jarandolite CaB3O4(OH)3: calculated and measured properties

Volume
- calculated, r²SCAN0: 8.56 Å³/atom
- calculated, DFT-r2SCAN: 8.66 Å³/atom
- expt.: 8.75 Å³/atom (diffraction)